DFT results

Q: What does r²SCAN give for Mg4Sc5Ni (P4/mmm)?
A: The lattice constant a is 3.222 Å, the lattice constant c is 21.05 Å, the density is 2.892 g/cm³, the mean distance to the nearest neighbour is 3.049 Å, the shortest distance from Sc to its first shell of neighbours is 2.723 Å and the longest distance from Sc to its first shell of neighbours is 3.253 Å.

Q: What does r²SCAN give for BaSrMg2In6 (C222) ((001) plane strained biaxially by -3%)?
A: The lattice constant a is 6.536 Å, the lattice constant b is 12.27 Å, the lattice constant c is 6.884 Å, the density is 5.788 g/cm³, the mean distance to the nearest neighbour is 2.984 Å and the shortest distance from Ba to its first shell of neighbours is 3.552 Å.

Task: estimate the r2SCAN+D3(BJ) result for V2MoS8 (Cmm2) (P = 0.5 GPa).
Answer: lattice constant a 4.356 Å, lattice constant b 22.23 Å, lattice constant c 5.713 Å, density 2.727 g/cm³, mean distance to the nearest neighbour 2.143 Å and shortest distance from S to its first shell of neighbours 2.005 Å

Task: estimate the PBEsol result for GdNbO4 (I41/a) (-1.2% biaxial strain in the (001) plane).
Answer: lattice constant a 5.158 Å, lattice constant c 11.12 Å, density 7.054 g/cm³, mean distance to the nearest neighbour 1.945 Å, shortest distance from Nb to its first shell of neighbours 1.868 Å and longest distance from Nb to its first shell of neighbours 1.868 Å

Q: What does r²SCAN give for PdCoNiAuIn6 (Pm) ((001) plane strained biaxially by +3%)?
A: The lattice constant a is 5.660 Å, the lattice constant b is 4.638 Å, the lattice constant c is 7.614 Å, the density is 9.222 g/cm³, the mean distance to the nearest neighbour is 2.722 Å and the shortest distance from In to its first shell of neighbours is 2.673 Å.

Task: estimate the r²SCAN result for Y5TiZn6 (Immm).
Answer: lattice constant a 4.938 Å, lattice constant b 6.921 Å, lattice constant c 14.86 Å, density 5.785 g/cm³ and mean distance to the nearest neighbour 2.881 Å

Task: estimate the r²SCAN result for cubic BaNbO3.
Answer: lattice constant a 4.100 Å, density 6.705 g/cm³, mean distance to the nearest neighbour 2.220 Å, shortest distance from Ba to its first shell of neighbours 2.899 Å and longest distance from Ba to its first shell of neighbours 2.899 Å
In experiments on it, a = 4.039 Å (diffraction).

Q: What does PBEsol give for CoPt2Cu2 (P-3m1) (-1.2% [0001] uniaxial strain)?
A: The lattice constant a is 2.673 Å, the lattice constant c is 10.39 Å, the density is 14.88 g/cm³, the mean distance to the nearest neighbour is 2.545 Å, the shortest distance from Pt to its first shell of neighbours is 2.589 Å and the longest distance from Pt to its first shell of neighbours is 2.673 Å.

Q: What does r²SCAN give for SiSn (Cm) ((001) plane strained biaxially by -1%)?
A: The lattice constant a is 11.58 Å, the lattice constant b is 4.194 Å, the lattice constant c is 14.33 Å, the density is 4.203 g/cm³, the mean distance to the nearest neighbour is 2.490 Å and the shortest distance from Sn to its first shell of neighbours is 2.510 Å.

Task: estimate the r²SCAN result for Hf3PN (Cmcm).
Answer: lattice constant a 3.374 Å, lattice constant b 10.97 Å, lattice constant c 8.296 Å, density 12.56 g/cm³ and mean distance to the nearest neighbour 2.314 Å

Q: What does r²SCAN give for marcasite-type FeSe2?
A: The lattice constant a is 4.782 Å, the lattice constant b is 5.759 Å, the lattice constant c is 3.583 Å, the density is 7.197 g/cm³ and the mean distance to the nearest neighbour is 2.361 Å.
Measurements on it find a = 4.789, b = 5.777, c = 3.579 Å (148 K, diffraction, on the paper's own axes) and a density of 7.21 g/cm³ (ferroselite).

Q: What does HSE06 give for Pb2SnS3 (Pmmn) ((001) plane strained biaxially by -0.5%)?
A: The lattice constant a is 4.161 Å, the lattice constant b is 12.47 Å, the lattice constant c is 6.120 Å, the density is 6.580 g/cm³, the mean distance to the nearest neighbour is 2.725 Å and the shortest distance from Pb to its first shell of neighbours is 2.793 Å.